DFT results

Crystal; Space group; Case; Theory; Remark; Result; measured
copper aluminum titanium oxide CuAlTi2O6; R3, No. 146; -1.2% biaxial strain in the (0001) plane; r²SCAN; -; "lattice constant a 4.954 Å; lattice constant c 13.60 Å; density 4.866 g/cm³; mean distance to the nearest neighbour 1.889 Å; shortest distance from Al to its first shell of neighbours 1.883 Å; longest distance from Al to its first shell of neighbours 1.959 Å"; -
Ga3AlN3P; P3m1, No. 156; +4.5% shear strain between [11-20] and [1-100]; PET-MAD-S 1.6 (machine-learned potential); -; "energy relative to the unstrained cell 6.233 meV/atom; shear stress 3.432 GPa"; -
ordered RuGe0.25Si0.75; R3, No. 146; -; GW (G₀W₀@PBE); doubtful: the step to a band edge, which was taken from another method's bands, may not hold here; theoretical smallest direct gap 0.394 eV; -
GePN3; Amm2, No. 38; on the lattice of SnPN3; r²SCAN; doubtful; static dielectric constant 12.4; -
aluminum oxide Al2O3; Pnnm, No. 58; at 4 GPa; GGA-PBE; -; theoretical band gap 3.56 eV; Al2O3 (R-3c) at ambient pressure: band gap = 8.8 eV
strontium hafnium phosphide SrHfP2; R-3m, No. 166; at 1.5 GPa; GGA-PBEsol; -; "lattice constant a 3.827 Å; lattice constant c 20.32 Å; density 6.340 g/cm³; mean distance to the nearest neighbour 2.711 Å"; -
scandium aluminum arsenide Sc2AlAs3; P-6m2, No. 187; -; GGA-PBEsol; -; density of states within about 0.2 eV of the Fermi level 0.197 states/eV per atom; -
silver copper selenide AgCuSe; Cmcm, No. 63; +5.4% shear strain between [001] and [100]; PBEsol0; -; theoretical smallest direct gap 1.305 eV; -
ordered MoS0.75Se1.25; P3m1, No. 156; P3m1 order with 15% unlike pairs; LDA; -; theoretical smallest direct gap 1.124 eV; -
ordered Ba0.5Sr0.5TiO3; Pmm2, No. 25; -; PBEsol0; -; theoretical band gap 4.02 eV; Ba0.5Sr0.5TiO3 (alloy, Pm-3m): optical gap = 3.96 eV (film)
orthorhombic CaCl2; Pnnm, No. 58; -; PET-OMAD-S (machine-learned potential); -; volume 27.7 Å³ per atom; volume = 28.09 Å³/atom (diffraction)
iron arsenide FeAs2; Pnnm, No. 58; -; GW (G₀W₀@PBE); -; theoretical smallest direct gap 0.681 eV; -
Sn5GeSi4; Imm2; -3% biaxial strain in the (001) plane; LDA; -; "longest distance from Sn to its first shell of neighbours 2.759 Å; strain normal to the (001) plane 2.644 %"; -
zinc-blende BP; F-43m; +0.8% biaxial strain in the (001) plane; GW (G₀W₀@PBE); -; theoretical smallest direct gap 4.133 eV; BP (F-43m): smallest direct gap = 4.25 eV (film, photo- and electroreflectance)
ZnHgSSe; Pmm2; -; r²SCAN; -; longest distance from Zn to its first shell of neighbours 2.457 Å; -
yttrium lutetium tantalum oxide YLuTa2O8; P2, No. 3; -; MACE-MPA-0+D3(BJ) (machine-learned potential); -; lowest optical phonon at the zone centre (negative if imaginary) 94.23 cm⁻¹; -